Calculated properties

* Nd3FeSn [Pm-3m]: PET-OMat-S (machine-learned potential) (remark: without LO-TO splitting) ω_max(Γ) 119 1/cm
* Pt4Cd3Al [I4/mmm], in the unit cell of Pt4Zn3Al: GGA-PBEsol B0 342 GPa
* Cd2Zn2Se3Te [C2], biaxially strained by -1% in the (001) plane: r²SCAN theoretical smallest valence-to-conduction band gap at the same k-point 1.301 eV
* ZrMoS4 [C2/m]: r2SCAN+D3(BJ) density of states within about 0.2 eV of the Fermi energy 0.629 states/eV per atom, G_Hill 31.16 GPa, Young's modulus (Voigt–Reuss–Hill average) 75.64 GPa, Poisson's ratio (Voigt–Reuss–Hill average) 0.214
* SrTiV2O8 [C2/m]: RS-DDH theoretical smallest valence-to-conduction band gap at the same k-point 4.422 eV
* TaTiP [Pnma]: PET-OMat-S (machine-learned potential) wavenumber of the lowest-lying optical phonon at the Brillouin zone centre (negative if imaginary) 81.55 1/cm
* potassium niobate [Pm-3m], under 12 GPa pressure: PET-MAD-S 1.6+D3(BJ) (machine-learned potential) cell volume per atom 11.9 A^3/atom [lab value: KNbO3 (P4mm) at ambient pressure: volume = 12.98 Å³/atom (diffraction)]
* K5CuO2Te [P4/mmm]: GGA-PBEsol B0 25 GPa
* BeSiAs2 [Amm2]: GGA-PBEsol cell volume per atom 18.8 A^3/atom
* W2Si3C5 [Imm2], uniaxial strain ε = -3% along [010]: r²SCAN cell volume per atom 11.4 A^3/atom
* CuNbO3 [R-3]: LDA (remark: doubtful: it includes the strain energy of another functional's geometry) formation energy per atom -2.30 eV per atom
* Hf5Hg4Al [P4/mmm], in the unit cell of Hf5Zn4Al: HSE density of states within about 0.2 eV of the Fermi energy 0.343 states/eV per atom
* Sn3Ge12C [P3m1]: GFN1-xTB (tight binding) (remark: without LO-TO splitting) ω_max(Γ) 577 1/cm
* Co2VSi2 [I4/mmm]: r2SCAN+SOC theoretical band gap 0.00 eV
* Sb2O3 [R-3c]: r²SCAN crystal density 6.216 g/cm3, ⟨dNN⟩ 2.086 Å, a 6.402 Å, unit-cell parameter c 13.16 Å, mean bond length between the O site and its 4 nearest neighbours 2.338 Å [lab value: Sb2O3 (valentinite, Pccn): density = 5.76 g/cm³]
* In2Ga5PSb6 [R3m], uniaxial strain ε = +3.6% along [0001]: GGA-PBEsol energy difference ΔE with respect to the unstrained lattice 9.892 meV atom⁻¹, uniaxial normal stress (compression negative) 3.091 GPa
* Nb2MoO8 [Cmm2], under 7.5 GPa pressure: evGW@r2SCAN theoretical band gap 2.97 eV
* ordered Hg0.4Cd0.6Te [R3m], biaxially strained by +1% in the (11-20) plane: HSE theoretical smallest valence-to-conduction band gap at the same k-point 0.627 eV, energy difference ΔE with respect to the unstrained lattice 1.345 meV atom⁻¹, mean biaxial stress (tension positive) 0.682 GPa
* Ti3Rh2Cu2Al [Pmm2]: HSE density of states within about 0.2 eV of the Fermi energy 0.501 states/eV per atom
* ScZrTaO6 [P42nm], under 20 GPa pressure: r²SCAN a 4.658 Å, unit-cell parameter c 9.378 Å, crystal density 6.742 g/cm3, ⟨dNN⟩ 1.972 Å, minimum first-shell coordination distance d_min of Zr 2.027 Å, maximum first-shell bond length around zirconium 2.070 Å
* Al3Se2 [R-3m]: GGA-PBEsol elastic constant C33 134.0 GPa, elastic constant C44 35.36 GPa, Poisson's ratio (Voigt–Reuss–Hill average) 0.299, vL (polycrystal) 4.993 km s⁻¹, transverse elastic wave velocity in the polycrystal 2.671 km s⁻¹, Debye temperature from elastic constants 330.3 K
* Ag2CdTiSSe3 [Amm2]: HSE theoretical band gap 1.07 eV
* PdPt5 [C2/m], in the unit cell of CoPt5: mBEEF theoretical band gap 0.00 eV
* C10H12Cl2AuN4O2 [P-1]: rVV10 formation energy per atom -0.21 eV per atom
* CsNa2Bi [Pmmn]: PET-MAD-S 1.6 (machine-learned potential) cell volume per atom 40.4 A^3/atom
* C14H8CuN6O2 [P-1], under 3 GPa pressure: SOGGA11 largest single-site spin moment (m_max) 0.491 Bohr magnetons
* CrZrN2 [C2/m], spins 120° spiral: GGA-PBEsol density of states within about 0.4 eV of the Fermi energy 0.487 states/eV per atom, largest single-site spin moment (m_max) 2.042 Bohr magnetons, E − E(FM start) 132.8 meV per Cr atom
* Sc2CF2 [R-3m]: rev-vdW-DF2 electron effective mass 0.66 m_0
* Sr3Al3Si2VO14 [P321]: GGA-PBEsol (remark: doubtful) electron effective mass 2.31 m_0
* Co2AuCu2In [P3m1]: LDA net magnetization 0.33 μB/atom
* Cd6S2Se3Te [Cm], biaxially strained by -0.8% in the (001) plane: HSE theoretical band gap 1.22 eV
* epsilon-titanium monoxide, biaxially strained by -0.75% in the (0001) plane: PET-OMat-S (machine-learned potential) energy difference ΔE with respect to the unstrained lattice 1.757 meV atom⁻¹, mean biaxial stress (tension positive) -3.588 GPa